- chalcopyrite ZnSiP2, biaxial ε∥ = -1.6%, (001) plane: HSE06 unit cell dimension a 5.317 Å, c 10.62 Å, D_calc 3.439 g/cm³, average distance from each atom to its closest neighbor 2.274 Å, shortest P–X distance (X in the first shell) 2.246 Å, first-shell P bond distance (max.) 2.359 Å; vs experimental value: unstrained ZnSiP2 (I-42d): density 3.39 g/cm³ (X-ray); unstrained ZnSiP2 (chalcopyrite, I-42d): a = 5.399 Å (298 K)
- Ti3ZrBi2P2 [P-6m2]: r2SCAN unit cell dimension a 3.726 Å, c 26.08 Å, D_calc 7.569 g/cm³, average distance from each atom to its closest neighbor 2.596 Å, shortest Bi–X distance (X in the first shell) 2.913 Å, first-shell Bi bond distance (max.) 3.020 Å
- ZnS [P63mc, #186], uniaxially strained by +1.2% along [11-20]: r2SCAN unit cell dimension a 3.807 Å, c 43.48 Å, D_calc 4.117 g/cm³, average distance from each atom to its closest neighbor 2.333 Å, shortest S–X distance (X in the first shell) 2.332 Å, first-shell S bond distance (max.) 2.343 Å; vs experimental value: unstrained ZnS (wurtzite, P63mc): density 4.075 g/cm³
- Sn2Zn2Sr3 [Immm, #71], biaxial ε∥ = +3%, (001) plane: r2SCAN unit cell dimension a 4.739 Å, cell parameter along the b axis 5.034 Å, c 18.99 Å, D_calc 4.626 g/cm³, average distance from each atom to its closest neighbor 2.956 Å, shortest Zn–X distance (X in the first shell) 2.473 Å
- CaZrSi2O7 [C2]: HSE06 unit cell dimension a 6.850 Å, cell parameter along the b axis 8.697 Å, c 4.693 Å, D_calc 3.632 g/cm³, average distance from each atom to its closest neighbor 1.725 Å, β angle of the conventional unit cell 101.7 degrees; vs experimental value: a = 6.852 Å (single crystal, single-crystal X-ray diffraction, on the paper's own axes), density 3.62 g/cm³ (gittinsite, calculated from X-ray cell)
- InNiTi6 [Pm-3, #200], pressure: 1.5 GPa: r2SCAN unit cell dimension a 5.056 Å, D_calc 5.920 g/cm³, average distance from each atom to its closest neighbor 2.508 Å, average of the 12 shortest interatomic distances from the Ni site 2.798 Å
- B8 AlAs, biaxial ε∥ = +2%, (0001) plane: r2SCAN unit cell dimension a 3.836 Å, c 5.843 Å, D_calc 4.545 g/cm³, average distance from each atom to its closest neighbor 2.653 Å, shortest As–X distance (X in the first shell) 2.653 Å, first-shell As bond distance (max.) 2.653 Å; vs experimental value: unstrained AlAs (zincblende, F-43m): density 3.76 g/cm³ (calculated from lattice parameter)
- VNb2ZrN4 [P2/m, #10], in the ferromagnetic phase: r2SCAN unit cell dimension a 5.364 Å, cell parameter along the b axis 3.137 Å, c 5.431 Å, D_calc 7.404 g/cm³, average distance from each atom to its closest neighbor 2.187 Å, β angle of the conventional unit cell 109.5 degrees
- Ca3SiO [Imma, #74], uniaxially strained by -1% along [100]: HSE06 unit cell dimension a 6.587 Å, cell parameter along the b axis 9.427 Å, c 6.690 Å, D_calc 2.627 g/cm³, average distance from each atom to its closest neighbor 2.505 Å, shortest Si–X distance (X in the first shell) 3.093 Å; vs experimental value: Ca3SiO (Imma): a = 6.668, b = 9.43, c = 6.668 Å (single crystal, 295 K, single-crystal XRD, on the paper's own axes)
- TiZrPb2O6 [Pmm2, #25], biaxial ε∥ = +1.5%, (001) plane: PBEsol unit cell dimension a 4.072 Å, cell parameter along the b axis 8.060 Å, c 4.181 Å, D_calc 7.859 g/cm³, average distance from each atom to its closest neighbor 2.045 Å, shortest Zr–X distance (X in the first shell) 1.974 Å
- HgSb2SeSCl2 [Cm, #8], biaxial ε∥ = -2%, (100) plane: HSE06 unit cell dimension a 15.56 Å, cell parameter along the b axis 3.844 Å, c 7.545 Å, D_calc 4.864 g/cm³, average distance from each atom to its closest neighbor 2.735 Å, shortest Hg–X distance (X in the first shell) 3.476 Å
- Zr3Cd2O8 [C2/m, #12], biaxial ε∥ = +0.5%, (010) plane: HSE06 unit cell dimension a 10.75 Å, cell parameter along the b axis 6.418 Å, c 5.556 Å, D_calc 5.582 g/cm³, average distance from each atom to its closest neighbor 2.100 Å, shortest O–X distance (X in the first shell) 2.049 Å
- SnCa2O4 [Pbam, #55], biaxial ε∥ = +1.5%, (010) plane: HSE06 unit cell dimension a 5.833 Å, cell parameter along the b axis 9.616 Å, c 3.315 Å, D_calc 4.695 g/cm³, average distance from each atom to its closest neighbor 2.160 Å, shortest O–X distance (X in the first shell) 2.018 Å; vs experimental value: SnCa2O4 (orthorhombic Pb2PtO4-type, Pbam): a = 5.75, b = 9.699, c = 3.266 Å (powder XRD, on the paper's own axes)
- Fe5BGe2 [I4/mcm, #140]: PBEsol unit cell dimension a 8.820 Å, c 4.470 Å, D_calc 8.315 g/cm³, average distance from each atom to its closest neighbor 2.226 Å, shortest Fe–X distance (X in the first shell) 2.173 Å, first-shell Fe bond distance (max.) 2.364 Å
- RhRb3ClF5 [Cm, #8]: HSE06 unit cell dimension a 11.30 Å, cell parameter along the b axis 6.435 Å, c 7.047 Å, D_calc 3.223 g/cm³, average distance from each atom to its closest neighbor 2.252 Å, β angle of the conventional unit cell 100.0 degrees
- Pb4SnS2Se3 [R-3m]: r2SCAN unit cell dimension a 4.289 Å, c 52.54 Å, D_calc 7.430 g/cm³, average distance from each atom to its closest neighbor 3.011 Å, shortest Pb–X distance (X in the first shell) 2.997 Å, first-shell Pb bond distance (max.) 3.082 Å
- Ni2Mn3CoFe2 [R3m, #160]: PBEsol (remark: doubtful) unit cell dimension a 2.436 Å, c 48.01 Å, D_calc 9.145 g/cm³, average distance from each atom to its closest neighbor 2.415 Å
- SnScBa2O6 [Fm-3m, #225]: r2SCAN unit cell dimension a 8.317 Å, D_calc 6.170 g/cm³, average distance from each atom to its closest neighbor 2.241 Å
- ZrSSe [Pmn21, #31]: r2SCAN+D3(BJ) unit cell dimension a 3.734 Å, cell parameter along the b axis 6.453 Å, c 12.23 Å, D_calc 4.560 g/cm³, average distance from each atom to its closest neighbor 2.597 Å
- SnCdO2 [Pmm2, #25], pressure: 4 GPa: r2SCAN+D3(BJ) unit cell dimension a 3.773 Å, cell parameter along the b axis 11.01 Å, c 4.511 Å, D_calc 6.995 g/cm³, average distance from each atom to its closest neighbor 2.140 Å, shortest O–X distance (X in the first shell) 2.119 Å
- La4ZnCdAs8 [I-42m]: r2SCAN unit cell dimension a 5.678 Å, c 21.44 Å, D_calc 6.404 g/cm³, average distance from each atom to its closest neighbor 2.780 Å, shortest La–X distance (X in the first shell) 3.034 Å, first-shell La bond distance (max.) 3.475 Å
- Ir2SrP2 [I4/mmm, #139], uniaxially strained by +3% along [110]: r2SCAN unit cell dimension a 3.996 Å, c 11.87 Å, D_calc 9.359 g/cm³, average distance from each atom to its closest neighbor 2.547 Å, shortest Sr–X distance (X in the first shell) 3.253 Å, first-shell Sr bond distance (max.) 3.578 Å
- Bi3PtNi [P21/m, #11], pressure: 4 GPa: r2SCAN unit cell dimension a 7.525 Å, cell parameter along the b axis 3.962 Å, c 7.545 Å, D_calc 13.10 g/cm³, average distance from each atom to its closest neighbor 2.700 Å, shortest Pt–X distance (X in the first shell) 2.777 Å
- Ni3AgSb2Bi [Cm, #8], uniaxially strained by +1.5% along [001]: r2SCAN unit cell dimension a 12.44 Å, cell parameter along the b axis 4.085 Å, c 5.117 Å, D_calc 9.558 g/cm³, average distance from each atom to its closest neighbor 2.557 Å, shortest Ag–X distance (X in the first shell) 2.678 Å